AlGa2PAs2 (P3m1)
functional: LDA
calculated smallest direct gap: 0.824 eV

B2 potassium iodide
functional: GW (G0W0 from PBE)
calculated smallest direct gap: 5.597 eV
observed: KI (Fm-3m): band gap 6.1 eV

Zn5MgO6 (P31m), (0001) plane strained biaxially by -2.25%
functional: GGA-PBE
calculated smallest direct gap: 1.101 eV

Cs2SnICl5 (I4mm), +1.5% biaxial strain in the (100) plane
functional: HSE06@PBE
calculated smallest direct gap: 2.702 eV

ordered In0.75Ga0.25Se0.5S0.5 (P3m1), (0001) plane strained biaxially by -3%
functional: LDA
calculated smallest direct gap: 0.992 eV

IGZO (R3m), (0001) plane strained biaxially by +0.8%
functional: HSE06
calculated smallest direct gap: 2.776 eV
observed: unstrained InGaZnO4 (R-3m): band gap 3.27 eV (powder, optical gap)

La2Si3O9 (P63/m)
functional: HSE06@PBE
calculated smallest direct gap: 7.051 eV

CoVSi (F-43m)
functional: HSE06
calculated smallest direct gap: 1.940 eV

HfSiC2 (P63mc), ε_biax = +1.5% in the (0001) plane, all other strains zero
functional: GLLB-SC
calculated smallest direct gap: 2.340 eV

InAlC3N6 (R3c)
functional: GGA-PBE
calculated smallest direct gap: 2.409 eV

Ca2InTaO6 (I4/m), on the lattice of Sr2InTaO6
functional: LAK
calculated smallest direct gap: 4.602 eV

ordered Ba0.5Ca0.5TiO3 (R3m)
functional: GGA-PBEsol
calculated smallest direct gap: 2.319 eV

Sn3ZnO4 (P4mm)
functional: HSE06@PBE
calculated smallest direct gap: 2.301 eV

ordered SbOCl0.5Br0.5, freestanding sheet
functional: LDA
calculated smallest direct gap: 1.815 eV

β-Si3N4 (P63/m), -0.75% biaxial strain in the (10-10) plane
functional: HSE06@PBE
calculated smallest direct gap: 6.138 eV
observed: unstrained Si3N4 (c (cubic), Fd-3m): band gap 4.8 eV

ZnCdHfGeO6 (R3)
functional: HSE06
calculated smallest direct gap: 4.031 eV